Computed values

crystal & symmetry & case & functional & remark & result & experiment \\
\hline
Si(110) with a monolayer of H (one on each outermost Si atom) & - & etch step (*Si)(*SiH)SiF2 + HF(g) → (*SiH)SiF3 + *SiH (HF breaking the Si-Si back bond; once the site has reacted with 1 HF), 1.25 nm² surface cell & RPBE//r2SCAN+rVV10 & not checked against measurements & energy change on adsorption of the intact reactant (negative if bound) -0.07 eV; energy change on forming the product from the separated reactants -1.85 eV & - \\
the reaction Al(EtCp)(CH3)* → Al(EtCp)* + CH3* on Al/Ni-terminated NiAl(110) & - & - & harmonic transition-state theory on RPBE//rev-vdW-DF2 & - & log10 k$_{fwd}$ (s⁻¹) at 200 °C 9.1; log10 k$_{fwd}$ (s⁻¹) at 300 °C 9.6; log10 k$_{fwd}$ (s⁻¹) at 400 °C 10.0; lg(k$_{rev}$/s⁻¹) at 300 °C, site-normalised, unit coverages 8.8 & - \\
the reaction SiI3CH3* → CH3* + SiI3* on Si-terminated tetragonal MoSi2(112) & - & - & rev-vdW-DF2 & this method missed its lab check; the surface itself rearranges; only an estimate, as no saddle converged; further bonds break past the saddle & E$_a$ from the adsorbed reactant 0.24 eV; E$_{TS}$ relative to the gas-phase reactant -0.54 eV & - \\
amorphous multicomponent oxide with In, Ga and Zn cations in a mole ratio of 1:3:2 & - & Zn atom (bonded to 5 O; 3.87 Å from the defect) at an O vacancy holding one H (charge -1; as H on metal; the missing O was bonded to 2 In and 1 Ga; nearest metals Ga at 1.8 Å, In at 1.8 Å, In at 2.0 Å, Ga at 3.2 Å and Ga at 3.2 Å) & LAK on r2SCAN geometries & such values missed their lab check; a learned potential made the glass; it may ionize in a larger cell; metals trap two of the electrons, and in HSE06 such forms are almost never as stable as charge +1 & zinc-67 quadrupolar coupling C_Q -15.8 MHz & - \\
2H-molybdenum disulfide & #194 & Br substituting for S ($\mathrm{Br_{S}}$) & DD-RSH-CAM & a charge may not be stable; this method missed its lab check & minimum stable charge state -1 e & - \\
HCl adsorbate on the Ti-terminated face of bare TiN(111) & - & coverage 1.08 per nm², reacted: split into Cl (on Ti) and H (on Ti), 1 Cl-H bond opened & r2SCAN+rVV10 & this method missed its lab check; the slab's magnetism is unchecked; the slab's magnetism is probably much exaggerated; other products may be lower & energy of reactive adsorption from the gas phase, negative for exothermic adsorption -4.48 eV & - \\
adsorbate-free Ir(111) & - & surface Ir atom (bonded to H and 9 Ir; 0.1 Å above the adsorbate-free surface's top heavy atom; one of 2 alike) beside the adsorbed product of the step H2 → H* + H* (H2 dissociates at a bond to H), surface coverage 0.98 nm⁻² & r2SCAN+rVV10 & the product may have lower forms & bond distance R(Ir–H) 1.59 Å; smallest bonded Ir–Ir distance 2.71 Å; Ir-Ir bond length (max) 2.74 Å & - \\
gas-phase EI fragmentation pathway SiHClBrI + e⁻ → SiHClI + Br⁺ + 2e⁻ & - & - & CCSD(T)//ωB97X-D3(BJ) & not checked against measurements & thermochemical threshold at 0 K 15.51 eV & - \\
D023 hafnium trialuminide & - & - & rev-vdW-DF2 & - & heat of formation -0.40 eV/atom & formation enthalpy -148 kJ/mol (give or take 0.021, at 300 K, by direct drop calorimetry) \\
Si_Ru substitution at the CSL Σ7 (321)[$\bar{1}$11] symmetric tilt boundary in RuAl (CsCl structure) & - & substitutional at a Ru site 1.4 Å from the GB plane, one solute per 1.00 nm² & DFT (r2SCAN) & not checked against measurements & energy change on moving the solute from a substitutional site in bulk RuAl to the segregation site -1.03 eV & - \\
the gas-phase dissociative ionization e⁻ + SiFCl2Br → SiFCl2 + Br⁺ + 2 e⁻ & - & - & B2GP-PLYP-D3(BJ)//ωB97X-D3(BJ) & not checked against measurements & thermochemical threshold at 0 K 15.65 eV & - \\
amorphous HfO$_2$ (6.7 F nm⁻²) & - & reaction Hf* + 4 F* + 2 HBr(g) → Hf vacancy + HfF2Br2(g) + 2 HF(g) at a top Hf atom (originally bonded to 5 F and 1 O), 1.19 nm² surface cell & HSE06-D3(BJ)//r2SCAN+rVV10 & r2SCAN+rVV10 missed its lab check on which materials etch; one patch of a glass that a learned potential made; the surface is metastable, as it has a lower form & total reaction energy per atom removed 4.20 eV & - \\
gaseous RuH2(CO)2 & - & name: dicarbonyldihydridoruthenium & ωB97M-V without VV10//ωB97X-D3(BJ) & - & molecular dipole moment 2.37 D & - \\
decomposition of surface-bound CH$_3$C(N)CHO to surface-bound CH$_3$C(N)CO and hydrogen adatom on Cu(111) & - & - & harmonic transition-state theory on RPBE//rev-vdW-DF2 & - & log10 k$_{fwd}$ (s⁻¹) at 200 °C 3.2; log10 k$_{fwd}$ (s⁻¹) at 300 °C 5.0; log10 k$_{fwd}$ (s⁻¹) at 400 °C 6.3; lg(k$_{rev}$/s⁻¹) at 300 °C, site-normalised, unit coverages 9.5 & - \\
gas-phase DI channel e⁻ + NiI$_2$ → 2e⁻ + NiI⁺ + I & - & - & r2SCAN-D4//ωB97X-D3(BJ) & not checked against measurements; includes a large, rough spin-orbit shift; a ground state's spin is unsure & thermochemical threshold at 0 K 11.13 eV & - \\
OH-terminated amorphous InGaZnO$_4$ (6.9 OH nm⁻²) & - & C atom (bonded to O, and to O and Ga of the surface) of intact adsorbed CO, surface coverage 0.86 nm⁻² & HSE06 ΔSCF on r2SCAN+rVV10 geometries & its lab check passed, but had no case like this; one small patch, and a learned potential made the glass; the surface is metastable, as it has a lower form; at best metastable, as a reacted form is lower; a bond of the surface opens; less sure, as electrons probably drifted into a level that the hole pulls down & C 1s XPS binding energy referred to the vacuum level of the surface before adsorption and calibrated to a single measured peak 292.57 eV & - \\
bare Ru(0001) & - & surface Ru atom (bonded to 9 Ru, and to Si of the adsorbate; level with the adsorbate-free surface's top heavy atom; one of 2 alike) beside reacted SiI4 (split into Si (on Ru) and 4 × I (on Ru)), coverage 0.99 per nm² & r2SCAN on r2SCAN+rVV10 geometries & other products may be lower & ground-state q$_{Bader}$(Ru) -0.28 e; QTAIM charge of Ru in the presence of the core hole, including the hole's charge -0.53 e; range of initial-state Ru 3d5/2 core-level shifts among like atoms (max − min) 0.09 eV & - \\
breakup of free SiCl$_2$(NH$_2$)⁺ into the NH$_2$⁺ fragment ion and its neutral partner SiCl$_2$ & - & - & ωB97M-V//ωB97X-D3(BJ) & not checked against measurements & E$_{diss}$ at 0 K 6.84 eV & - \\
gaseous W(NMe2) & - & name: (dimethylamido)tungsten & ωB97M-V without VV10//ωB97X-D3(BJ) & - & molecular dipole moment 2.08 D & - \\
sapphire (alumina) & - & Y substituting for Al ($\mathrm{Y_{Al}}$), charge +1, spin 1/2, about C1 symmetry, nucleus: O with 3 Al at 1.88 to 1.99 Å, with the most spin & hybrid DFT (HSE06) & - & isotropic ¹⁷O hyperfine constant A$_{iso}$ -44.2 MHz; uniaxial hyperfine constant b of the oxygen-17 nucleus (A∥ = a + 2b) -105 MHz; electric quadrupole interaction constant eQV_zz/h of O-17 -11.2 MHz; electric field gradient asymmetry parameter 0.27; Voronoi spin population of the atom 0.651 electrons; integrated s spin density inside the atomic PAW sphere 0.010 electrons & - \\
single Pd adatom on a free-standing pristine 1T-PtSe$_2$ monolayer & - & - & HSE06+rVV10 on r2SCAN+rVV10 geometries & the same calculation in r2SCAN+rVV10 missed its lab check & E$_{ads}$ at the most favorable site, referenced to the isolated atom, positive for binding 2.20 eV & - \\
gas-phase ion-pair formation e⁻ + CuCl(vtms) → CuCl⁻ + SiMe3(vinyl)⁺ + e⁻ & - & vtms: vinyltrimethylsilane & B2GP-PLYP-D3(BJ)//ωB97X-D3(BJ) & not checked against measurements & thermochemical threshold at 0 K 9.78 eV & - \\
3C-silicon carbide & - & Si self-interstitial ($\mathrm{Si_{i}}$), 3C polytype, charge +1, spin 1/2, about Cs symmetry, nucleus: Si with 4 C at 1.85 to 1.97 Å and 1 Si at 2.48 Å, 2.48 Å from the atom with the most spin, mean of 2 alike & r2SCAN on HSE06 geometries & this charge is never the stable one; the state is in doubt; the isotropic part lacks core polarization & A$_{iso}$(²⁹Si) -23.8 MHz; silicon-29 dipolar hyperfine coupling constant (A∥ − A$_{iso}$)/2 0.72 MHz & - \\
bare NiSi(010), in the setting Pnma, whose b is the shortest axis & - & P atom (bonded to 3 H, and to Ni of the surface) of intact adsorbed PH3, coverage 0.89 per nm² & r2SCAN+rVV10 & the thin slab distorts; the surface is metastable, as it has a lower form; at best metastable, as a reacted form is lower & minimum P–H bond length 1.41 Å; longest P-H bond distance 1.42 Å; d(P–Ni_surf) 2.18 Å; height relative to the topmost heavy atom of the surface before adsorption 2.3 Å & - \\
Al8Mo3 & C2/m & cell with β = 101° & RPBE + defect scattering theory & not checked against measurements; this defect holds the excess only below a site fraction of about 1e-08 at 400 °C; only the initial slope, as a whole at.% may add far less; may not be converged with the cell's size & residual resistivity per at.% of excess Al (dilute limit, with Mo vacancy as the compensating defect, at the 2a Mo site) 274 μΩ cm & - \\
zinc oxide (ZnO) & - & Si-Li pair ($\mathrm{Si_{Zn}}$–$\mathrm{Li_{Zn}}$), in the q = +1 charge state & DFT (r2SCAN) & such values missed their lab check, which had only other elements & Zn 2p binding-energy shift from the defect-free crystal in the initial-state approximation (average of 3 atoms 2.8 Å from the defect center) 0.62 eV; Zn 2p binding-energy shift from the defect-free crystal in the initial-state approximation (average of 2 atoms 3.6 Å from the defect center) 0.79 eV; Zn 2p binding-energy shift from the defect-free crystal in the initial-state approximation (average of 2 atoms 4.2 Å from the defect center) 0.10 eV; Zn 2p binding-energy shift from the defect-free crystal in the initial-state approximation (average of 2 atoms 4.3 Å from the defect center) 0.78 eV; Zn 2p binding-energy shift from the defect-free crystal in the initial-state approximation (average of 2 atoms 4.6 Å from the defect center) 0.07 eV & - \\
OH-terminated amorphous SiO$_2$ (4.1 OH nm⁻²) & - & C atom (bonded to 3 H and In; C-In 2.16 Å) of intact adsorbed InMe3, surface coverage 0.69 nm⁻² & r2SCAN ΔSCF on r2SCAN+rVV10 geometries & its lab check passed, but had no case like this; one small patch, and a learned potential made the glass; the surface is metastable, as it has a lower form & C 1s XPS binding energy referred to the vacuum level of the surface before adsorption and calibrated to a single measured peak 288.65 eV & - \\
reaction Ta((CH3)3CN)(N(CH3)2)2* → Ta(N(CH3)2)2* + (CH3)3CN* on N-terminated ε-TaN(10-11) & - & - & harmonic transition-state theory on r2SCAN+rVV10//rev-vdW-DF2 & the same calculation in rev-vdW-DF2 missed its lab check on barriers; the saddle has no imaginary mode on a rigid slab & log10 k$_{fwd}$ (s⁻¹) at 200 °C 0.7; log10 k$_{fwd}$ (s⁻¹) at 300 °C 2.8; log10 k$_{fwd}$ (s⁻¹) at 400 °C 4.2; lg(k$_{rev}$/s⁻¹) at 300 °C, site-normalised, unit coverages 2.3 & - \\
CH$_3$CH$_2$CH$_2$_ad → CH$_3$CH$_2$CH_ad + H_ad on the (010) facet of ScSi terminated by both Sc and Si (axis lengths c < a < b) & - & - & rev-vdW-DF2 & the program warned about an electronic state & breaking C-H bond distance at the TS 1.85 Å; TS imaginary mode frequency with a frozen slab (absolute value) 884 cm⁻¹; transition-state net Bader charge of the adsorbate -1.21 e; E$_{ZPE}$(TS) − E$_{ZPE}$(IS) -0.23 eV & - \\
Er-doped zinc-blende GaN (8.33% of cations replaced) & - & zero stress, one Ga$_{44}$Er$_4$N$_{48}$ special quasirandom structure (SQS) & r2SCAN+rVV10 & - & volume/cation 23.51 Å³ & - \\
interstitial H in amorphous Ga-Zn oxide (Ga:Zn = 1:1) & - & mean over samples, Fermi level at the conduction band minimum, against ½H2 & DD-PBE0 & a learned potential made the glass; the activation energy is too high, to judge by measurements & ΔE$_f$(min) + ΔE$_m$(long-range) for charge state +1 1.42 eV & - \\
beta-silicon nitride & #176 & N self-interstitial ($\mathrm{N_{i}}$), net spin moment: 1 μB for charge 0, 0 μB for charge -1, metastable defect configuration for charge 0 & hybrid DFT (HSE06) & such energies were too low in their lab check & vertical PL energy, conduction band electron captured by the defect at q = 0 2.27 eV; vertical photoionization energy for electron emission from charge state -1 5.42 eV; classical (Franck-Condon) emission energy for radiative hole capture at charge -1 0.35 eV; E$_{opt}$ (vertical), hole photoionization to the valence band from charge 0 3.50 eV & - \\